First-principles data

crystal & space group & case & measured & method & remark & result \\
\hline
titanium oxide (Ti$_4$O$_7$) & P-1 & - & - & r²SCAN0 & - & net magnetic moment μ 0.09 μB/atom \\
MgAl$_2$O$_4$ spinel & - & - & highest zone-centre phonon = 782 cm⁻¹ (cubic spinel, single crystal, Raman spectroscopy) & PBE & without LO-TO splitting & maximum zone-center phonon frequency (no LO-TO splitting) 732 1/cm \\
Ce2O3 & P-3m1 & - & - & rev-vdW-DF2 & - & site-resolved spin magnetic moment of Ce 0.81 μ_B \\
Na2Te & Fm-3m & on the r2SCAN+rVV10 structure & formation enthalpy = -343.2 kJ/mol & RPA & - & heat of formation -1.16 eV atom⁻¹ \\
α-BeH$_2$ & Ibam & - & - & HSE06 & - & calculated E$_g$ (direct) 6.62 eV \\
smithsonite (ZnCO$_3$) & - & - & - & RPBE & - & calculated bandgap energy 3.51 eV \\
NaBH4 & P42/nmc & - & a = 4.332, c = 5.869 Å (10 K, neutron powder diffraction) & PBE & - & unit-cell edge length a 4.360 Å; c 5.892 Å \\
cubic BAs & - & - & highest zone-centre phonon = 698 cm⁻¹ (zinc blende, single crystal, 294 K, Raman spectroscopy) & optB88-vdW & without LO-TO splitting & maximum zone-center phonon frequency (no LO-TO splitting) 674 1/cm \\
cesium indium chloride (CsInCl$_3$) & I4/m & - & optical gap = 2.9 eV (charge-ordered distorted double perovskite, 300 K, optical absorbance in diamond anvil cell) & HSEsol & - & calculated bandgap energy 2.70 eV \\
pyrite-type NiS$_2$ & Pa-3 & - & formation enthalpy = -131.4 kJ/mol (298 K) & revPBE+D3 & D3 may have made this false & heat of formation -0.42 eV atom⁻¹ \\
stannite Cu2ZnGeSe4 & I-42m & - & - & BEEF-vdW & - & heat of formation -0.36 eV atom⁻¹ \\
tarapacaite (K$_2$CrO$_4$) & - & - & - & vdW-DF-cx & without LO-TO splitting & maximum zone-center phonon frequency (no LO-TO splitting) 953 1/cm \\
PrPt2 & Fd-3m & - & - & RPBE & - & heat of formation -1.00 eV atom⁻¹ \\
NbSe3 & P21/m & - & - & B3LYP & it relaxed far from the starting structure & unit-cell edge length a 14.264 Å; cell parameter along the b axis 3.565 Å; c 18.329 Å; beta 121.75 ° \\
barium zinc fluoride (BaZnF$_4$) & Cmc2$_1$ & - & - & r²SCAN+rVV10 & - & binding energy per atom relative to free atoms 4.69 eV atom⁻¹ \\
L12 LuPd$_3$ & - & - & volume = 16.43 Å³/atom (diffraction) & HSEsol & - & volume 16.2 Å³/atom \\